| Crystal | Symmetry | Case | Functional | Remark | Result | expt. |
|---|---|---|---|---|---|---|
| vanadium phosphide VP$_{4}$ | C2/c | - | HISS | - | calculated bandgap energy 0.00 eV | - |
| Ga6N3PAs2 | P31m | - | r²SCAN | - | formation energy -0.20 eV atom⁻¹ | - |
| strontium oxide SrO | P6$_{3}$/mmc | wurtzite starting geometry | N12 | - | volume 19.9 Å3/atom | SrO (Fm-3m): volume 17.18 Å³/atom (diffraction) |
| ordered YSc$_{0.5}$In$_{0.5}$N$_{2}$ | Pmm2 | -3.6% [001] uniaxial strain, lateral dimensions fixed | r²SCAN | - | average distance from each atom to its closest neighbor 2.294 Å; shortest Y–neighbor distance in the first coordination shell 2.314 Å; distance from yttrium to the furthest atom in its first coordination sphere 2.406 Å | - |
| Sc2CH2 | P-3m1 | +1% biaxial strain in the (0001) plane | r²SCAN | - | lattice parameter a 3.397 Å; c-axis lattice parameter 5.468 Å; mass per unit volume 3.157 g cm⁻³; average distance from each atom to its closest neighbor 2.155 Å; shortest Sc–neighbor distance in the first coordination shell 2.115 Å; distance from scandium to the furthest atom in its first coordination sphere 2.315 Å | - |
| sodium hafnium oxide Na$_{2}$Hf$_{2}$O$_{5}$ | C2/m | +1.5% [100] uniaxial strain | r²SCAN | - | lattice parameter a 12.80 Å; unit-cell parameter b 3.826 Å; c-axis lattice parameter 6.119 Å; mass per unit volume 5.353 g cm⁻³; average distance from each atom to its closest neighbor 2.013 Å; shortest O–neighbor distance in the first coordination shell 1.875 Å | - |
| AlB$_{2}$N$_{3}$ | I$\bar{4}$m2 | - | SOGGA | - | volume 7.2 Å3/atom | - |
| Ti-Ni-Cu-Al compound TiNiCuAl | F$\bar{4}$3m | (001) biaxial strain, ε = +1% | HSE | without LO-TO splitting | maximum zone-center phonon frequency (no LO-TO splitting) 316 cm-1 | - |
| hafnium vanadium phosphide HfV$_{3}$P$_{2}$ | I4mm | - | DFT-LDA | doubtful: it includes the strain energy of another functional's geometry | formation energy -0.91 eV atom⁻¹ | - |
| IrAsTe | P213 | - | GGA-PBEsol | - | isotropic Poisson ratio (VRH) 0.246; longitudinal acoustic velocity (polycrystalline average) 5.073 km/s; transverse elastic wave velocity in the polycrystal 2.945 km/s; elastic Debye temperature θ$_{D}$ 361.1 K | - |
| iron hafnium silicide Fe$_{4}$HfSi$_{3}$ | P4/mmm | (001) biaxial strain, ε = -2% | GGA-PBEsol | - | volume 11.1 Å3/atom | - |
| Ta-Pt-Al compound Ta$_{2}$PtAl$_{3}$ | P3m1 | - | SevenNet-0 (machine-learned potential) | doubtful: it relaxed to a cell whose proportions differ from the given one's by over 8% | elastic constant C$_{44}$ 18.01 GPa; isotropic Poisson ratio (VRH) 0.468 | - |
| ordered Ca$_{2}$AuAs$_{0.5}$P$_{0.5}$ | P2/m | - | PET-MAD-S 1.6+D3(BJ) (machine-learned potential) | - | volume 26.5 Å3/atom | - |
| tungsten aluminum oxide WAlO$_{4}$ | Cmmm | (010) biaxial strain, ε = +3.6% | GGA-PBEsol | - | volume 10.4 Å3/atom | unstrained WAlO4 (C2/m): volume 9.78 Å³/atom (diffraction) |
| Au$_{2}$BiCsK$_{3}$Sb | Pm | - | GGA-PBEsol | - | transverse elastic wave velocity in the polycrystal 1.104 km/s; elastic Debye temperature θ$_{D}$ 111.9 K | - |
| TiTe3 | P21/m | - | DFT-LDA | - | volume 25.9 Å3/atom | - |
| gallium arsenide GaAs | P4$_{2}$/mnm | (001) biaxial strain, ε = +2.4% | r²SCAN | - | min. optical phonon freq. at Γ (imag. as negative) 34.30 cm-1 | - |
| AuCuHgSiS4 | I-4 | - | TM | - | volume 20.2 Å3/atom | - |
| ZnGa2SnN4 | Pmm2 | - | PBEsol on HSE06 bands + spin-orbit coupling | - | one-third of the trace of the electron mobility tensor at 300 K 2156 cm²/Vs; μ$_{p}$ at 300 K (isotropic average) 65.48 cm²/Vs | - |
| CsRbHfBr4I2 | Cm | - | GGA-PBEsol | - | Γ-point frequency of the computational cell's topmost phonon branch 195.6 cm-1; mixing enthalpy with respect to C2/m Rb$_{2}$HfBr$_{4}$I$_{2}$ and C2/m Cs$_{2}$HfBr$_{4}$I$_{2}$ 1.954 meV atom⁻¹; G$_{VRH}$ 3.73 GPa; Young's modulus (Voigt–Reuss–Hill average) 9.98 GPa; isotropic Poisson ratio (VRH) 0.339; longitudinal acoustic velocity (polycrystalline average) 1.778 km/s | - |
| strontium oxide SrO$_{2}$ | Cmcm | - | HSE | - | calculated lowest direct band-gap energy E$_{dir}$ 4.842 eV | - |
| At$_{2}$Cd | P4$_{2}$/nmc | - | optB86b-vdW | - | min. optical phonon freq. at Γ (imag. as negative) 19.80 cm-1 | - |
| platinum silicide PtSi | Pm$\bar{3}$m | - | TM | - | average DOS within approximately ±0.2 eV of the Fermi level 0.313 states/eV per atom; mean magnitude of the group velocity on the Fermi surface 10.56 10⁵ m/s | - |
| tantalum ruthenium silicide TaRu$_{2}$Si | P4/mmm | - | PET-OMAD-S (machine-learned potential) | - | volume 13.8 Å3/atom | - |